Computed values

AgLaCaSe$_{3}$ in P2$_{1}$/m, no. 11 by r²SCAN → volume per atom 26.2 A^3/atom
Zr$_{3}$S$_{3}$Se$_{2}$Te in P3m1, no. 156 by HSE06+D3(BJ) (remark: without LO-TO splitting) → maximum zone-center phonon frequency (no LO-TO splitting) 351 cm^-1
gurimite (V$_{2}$Ba$_{3}$O$_{8}$), ε_[1$\bar{1}$00] = -1.5%, uniaxial by HLE17 → theoretical direct band gap 3.913 eV; vs experiment: unstrained V2Ba3O8 (R-3m): band gap 3.8 eV (powder, diffuse reflectance)
Cs₂K₂ZnAs₂ in R3̄m by SOGGA → bulk elastic modulus 14 GPa
Al$_{3}$In$_{2}$ZnY$_{3}$ in P$\bar{6}$2m, no. 189 by r²SCAN → volumetric mass density 5.339 g/cm³, nearest-neighbor distance averaged over all atoms 2.823 angstrom, a 7.283 angstrom, c 4.351 angstrom, mean distance d$_{avg}$ of the 9 nearest atoms from the Zn site 2.797 angstrom
ε-Bi$_{2}$O$_{3}$, +3% (100) biaxial strain, out-of-plane dimension fixed by r2SCAN+D3(BJ) → direction-averaged optical dielectric constant 4.889, directionally averaged long-wavelength refractive index 2.211; vs experiment: unstrained Bi2O3 (cubic): refractive index 2.42 (at 589 nm)
ordered In$_{0.75}$Ga$_{0.25}$Se in Cmcm, no. 63 by optB86b-vdW (remark: doubtful: it includes the strain energy of another functional's geometry) → ΔE$_{f}$ -0.46 eV per atom
NiAsSe in Pmn2$_{1}$, no. 31 by r²SCAN → ΔE$_{f}$ -0.32 eV per atom